- ScGaN2 (R-3m), under +1% of biaxial strain in the (0001) plane ({111} on the underlying cubic axes): HSEsol theoretical largest eigenvalue gap in the neighborhood of the Fermi level 2.615 eV, theoretical electronic gap between occupied and empty levels 2.615 eV
- monoclinic CaCdSi<sub>2</sub>O<sub>6</sub> (C2/c), neutral missing cadmium atom, 40-atom cell: B3LYP theoretical largest eigenvalue gap in the neighborhood of the Fermi level 4.757 eV, theoretical electronic gap between occupied and empty levels 0.805 eV, net magnetic moment of the simulation cell (spin only) 2 Bohr magnetons, maximum local spin moment 0.322 Bohr magnetons
- monoclinic ordered Sn<sub>0.2</sub>Si<sub>0.8</sub> (C2/m), gallium-on-silicon substitution (site 4 of 4), 1 in 24: DFT (r2SCAN) theoretical largest eigenvalue gap in the neighborhood of the Fermi level 0.208 eV, theoretical electronic gap between occupied and empty levels 0.000 eV
- monoclinic TaNbO<sub>5</sub> (Pm), tungsten-on-niobium substitution, 1 in 4: TPSS theoretical largest eigenvalue gap in the neighborhood of the Fermi level 1.543 eV, theoretical electronic gap between occupied and empty levels 0.000 eV
- monoclinic ordered Mg<sub>0.25</sub>Cd<sub>0.25</sub>Zn<sub>0.5</sub>S (Pm), neutral missing sulfur atom (next to 1 Cd, 2 Mg and 1 Zn), 32-atom cell: DFT (PBE) theoretical largest eigenvalue gap in the neighborhood of the Fermi level 2.027 eV, theoretical electronic gap between occupied and empty levels 2.027 eV
- wurtzite AlAs (P6<sub>3</sub>mc): hybrid DFT (HSE06) theoretical largest eigenvalue gap in the neighborhood of the Fermi level 2.459 eV, theoretical electronic gap between occupied and empty levels 2.459 eV [lab value: AlAs (zincblende, F-43m): band gap 2.15 eV (300 K, indirect, excitonic gap, photoluminescence)]
- rhombohedral ordered In<sub>1.5</sub>Al<sub>0.5</sub>O<sub>3</sub> (R3), tin-on-indium substitution (site 1 of 3), 1 in 12: PW91 theoretical largest eigenvalue gap in the neighborhood of the Fermi level 1.748 eV, theoretical electronic gap between occupied and empty levels 0.000 eV
- triclinic ordered Si<sub>0.5</sub>Ge<sub>0.5</sub> (P-1): hybrid DFT (HSE06) (remark: doubtful: the step to a band edge, which was taken from another method's bands, may not hold here) theoretical largest eigenvalue gap in the neighborhood of the Fermi level 1.174 eV, theoretical electronic gap between occupied and empty levels 1.174 eV [lab value: Si0.5Ge0.5 (alloy, amorphous): optical gap 1.43 eV (film, hydrogenated a-Si,Ge:H, about 50 at.% Ge, magnetron sputtered, Tauc plot)]
- trigonal ordered In<sub>0.5</sub>Ga<sub>0.5</sub>S<sub>0.25</sub>Se<sub>0.75</sub> (P3m1): PBE0@PBE theoretical largest eigenvalue gap in the neighborhood of the Fermi level 1.829 eV, theoretical electronic gap between occupied and empty levels 1.829 eV
- calcite CaCO3 (R-3c), Al substituting for C, 25% Al: SCAN theoretical largest eigenvalue gap in the neighborhood of the Fermi level 4.332 eV, theoretical electronic gap between occupied and empty levels 0.000 eV
- Ge3Si5 (Pm): DFT (PBE) theoretical largest eigenvalue gap in the neighborhood of the Fermi level 0.484 eV, theoretical electronic gap between occupied and empty levels 0.484 eV
- monoclinic ordered La<sub>2</sub>S<sub>1.5</sub>Te<sub>1.5</sub> (Cm): PBE+D3(BJ)-ATM theoretical largest eigenvalue gap in the neighborhood of the Fermi level 0.896 eV, theoretical electronic gap between occupied and empty levels 0.896 eV
- trigonal ordered In<sub>0.75</sub>Ga<sub>0.25</sub>N (P3m1): hybrid DFT (HSE06) theoretical largest eigenvalue gap in the neighborhood of the Fermi level 0.898 eV, theoretical electronic gap between occupied and empty levels 0.898 eV
- hexagonal ScAlCO (P6<sub>3</sub>mc): RPBE theoretical largest eigenvalue gap in the neighborhood of the Fermi level 1.274 eV, theoretical electronic gap between occupied and empty levels 1.274 eV
- trigonal ordered Ga<sub>0.75</sub>Al<sub>0.25</sub>P (P3m1), neutral aluminum-on-gallium antisite defect (site 3 of 3), 32-atom cell: HSE06@PBE theoretical largest eigenvalue gap in the neighborhood of the Fermi level 2.220 eV, theoretical electronic gap between occupied and empty levels 2.220 eV
- rock-salt NaH, magnesium-on-sodium substitution, 1 in 16: optB88-vdW theoretical largest eigenvalue gap in the neighborhood of the Fermi level 3.297 eV, theoretical electronic gap between occupied and empty levels 0.000 eV
- tetragonal ordered Ge<sub>0.5</sub>Si<sub>2.5</sub>N<sub>4</sub> (I-4): PBE0@PBE theoretical largest eigenvalue gap in the neighborhood of the Fermi level 5.705 eV, theoretical electronic gap between occupied and empty levels 5.705 eV
- monoclinic ordered Si<sub>0.5</sub>Ge<sub>2.5</sub>N<sub>4</sub> (Pm), neutral missing germanium atom (site 4 of 5), 28-atom cell: HSEsol theoretical largest eigenvalue gap in the neighborhood of the Fermi level 1.562 eV, theoretical electronic gap between occupied and empty levels 0.000 eV, net magnetic moment of the simulation cell (spin only) 4 Bohr magnetons, maximum local spin moment 0.802 Bohr magnetons
- rhombohedral Y<sub>3</sub>Sc<sub>2</sub>Al<sub>2</sub>N<sub>7</sub> (R3m): revPBE theoretical largest eigenvalue gap in the neighborhood of the Fermi level 0.208 eV, theoretical electronic gap between occupied and empty levels 0.208 eV
- monoclinic ordered MgGe<sub>0.5</sub>Si<sub>0.5</sub>N<sub>2</sub> (Pc): DFT (PBE) theoretical largest eigenvalue gap in the neighborhood of the Fermi level 3.230 eV, theoretical electronic gap between occupied and empty levels 3.230 eV
- monoclinic ordered GeS<sub>0.5</sub>Te<sub>0.5</sub> (Cm): hybrid DFT (HSE06) theoretical largest eigenvalue gap in the neighborhood of the Fermi level 1.156 eV, theoretical electronic gap between occupied and empty levels 1.156 eV
- rhombohedral CuInAl<sub>4</sub>S<sub>8</sub> (R3m), neutral missing sulfur atom (next to 4 Al), 28-atom cell: HSEsol theoretical largest eigenvalue gap in the neighborhood of the Fermi level 0.750 eV, theoretical electronic gap between occupied and empty levels 0.750 eV
- NaGe3P3 (Pmc21), As substituting for P (site 1 of 3), 1 in 12: PBEsol+D3 theoretical largest eigenvalue gap in the neighborhood of the Fermi level 1.075 eV, theoretical electronic gap between occupied and empty levels 1.075 eV [lab value: undoped NaGe3P3 (Pmc21): optical gap 2.06 eV (at an unstated temperature, by diffuse reflectance)]
- monoclinic BeBr<sub>2</sub> (C2/c): HSE06@PBE theoretical largest eigenvalue gap in the neighborhood of the Fermi level 6.530 eV, theoretical electronic gap between occupied and empty levels 6.530 eV
- rhombohedral ordered AlP<sub>0.5</sub>Sb<sub>0.5</sub> (R3m), neutral missing aluminum atom (next to 3 P and 1 Sb), 28-atom cell: LAK theoretical largest eigenvalue gap in the neighborhood of the Fermi level 1.079 eV, theoretical electronic gap between occupied and empty levels 0.000 eV
- Ga2AlN3 (Imm2), Sn substituting for Ga, 25% Sn: DFT (PBEsol) theoretical largest eigenvalue gap in the neighborhood of the Fermi level 1.530 eV, theoretical electronic gap between occupied and empty levels 0.000 eV [lab value: Ga2AlN3 (alloy, P63mc): band gap 4.09 eV (film, photoluminescence peak)]
- SnSSe (P2/m): hybrid DFT (HSE06) theoretical largest eigenvalue gap in the neighborhood of the Fermi level 1.488 eV, theoretical electronic gap between occupied and empty levels 1.488 eV [lab value: SnSSe (alloy, P-3m1): band gap 1.59 eV (nanostructure, diffuse reflectance)]
- trigonal ordered MoS<sub>0.5</sub>SeTe<sub>0.5</sub> (P3m1), neutral tellurium-on-selenium antisite defect (site 1 of 2), 24-atom cell: rev-vdW-DF2 theoretical largest eigenvalue gap in the neighborhood of the Fermi level 0.455 eV, theoretical electronic gap between occupied and empty levels 0.455 eV
- YInGa2N4 (I-4), Pb substituting for Y, 1 in 4: hybrid DFT (HSE06) (remark: doubtful) theoretical largest eigenvalue gap in the neighborhood of the Fermi level 1.177 eV, net magnetic moment of the simulation cell (spin only) 0.500 Bohr magnetons, maximum local spin moment 0.078 Bohr magnetons
- tetragonal CdAs<sub>2</sub> (I4<sub>1</sub>22): LAK theoretical largest eigenvalue gap in the neighborhood of the Fermi level 0.925 eV, theoretical electronic gap between occupied and empty levels 0.925 eV [lab value: band gap 1.0 eV (tetragonal)]
- monoclinic GeSi<sub>2</sub>O<sub>6</sub> (C2), gallium-on-germanium substitution, 1 in 4: DFT-LDA theoretical largest eigenvalue gap in the neighborhood of the Fermi level 4.603 eV, theoretical electronic gap between occupied and empty levels 0.000 eV
- trigonal MgCdZnTe<sub>3</sub> (P3m1): hybrid DFT (HSE06) theoretical largest eigenvalue gap in the neighborhood of the Fermi level 1.888 eV, theoretical electronic gap between occupied and empty levels 1.888 eV